Computed values

Crystal & Space group & Case & Method & Remark & Result & lab value \\
\hline
orthorhombic ordered PdGe₀.₂₅Si₀.₇₅ & Cmc2₁ & - & GGA-PBEsol & - & energy of formation -0.58 eV per atom & - \\
Fe2Pt3PdNi2 & Pmm2 & - & EAM (force field) & - & bulk modulus 206 GPa & - \\
cubic Cr₂CoO₄ & Fd3̄m & - & GGA-PBEsol & doubtful: a missing or small moment may come from starting with too little spin, or none & volume 9.2 Å³ per atom & volume 10.34 Å³/atom (diffraction) \\
trigonal LiYOTe & P3m1 & - & r²SCAN & - & energy of formation -2.10 eV per atom & - \\
orthorhombic FeAg₂Si₂O₆ & Fdd2 & - & PBE+U & - & energy of formation -2.10 eV per atom & - \\
Ta2WMo2 & Fmmm & +1.5% biaxial strain in the (001) plane & PET-OMat-S (machine-learned potential) & - & energy relative to the unstrained cell 7.392 meV/atom; mean in-plane stress, positive in tension 4.621 GPa & - \\
Ti3Al & P63/mmc & -2.25% biaxial strain in the (0001) plane, other dimensions held & GGA-PBEsol & - & energy relative to the unstrained cell 16.71 meV/atom; mean in-plane stress, positive in tension -7.245 GPa & - \\
tetragonal ordered Ge₀.₅Sn₀.₅S₀.₅Te₀.₅ & P4/mmm & at 3 GPa & GGA-PBE & - & calculated band gap 0.00 eV & - \\
CdSeMoO6 & - & sheet, -3% biaxial strain in its plane & PET-MAD-S 1.6 (machine-learned potential) & - & energy relative to the unstrained cell 11.61 meV/atom; mean in-plane stress, positive in tension -4.427 N/m & - \\
monoclinic ordered Ge₀.₂₅Si₀.₇₅O₂ & C2 & -2.4% biaxial strain in the (001) plane & rigid-ion Morse (force field) & - & energy relative to the unstrained cell 2.537 meV/atom; mean in-plane stress, positive in tension -1.285 GPa & - \\
Hf3ZrO8 & Cmmm & at 5 GPa & GGA-PBEsol & doubtful & hole mass (harmonic mean over directions) 0.702 m_e & - \\
trigonal ordered Hf₀.₅Zr₀.₅S₀.₇₅Se₁.₂₅ & P3m1 & +3% biaxial strain in the (0001) plane, other dimensions held & PBE+D3(BJ) & - & hole mass (harmonic mean over directions) 0.337 m_e; energy relative to the unstrained cell 18.27 meV/atom; mean in-plane stress, positive in tension 4.013 GPa & - \\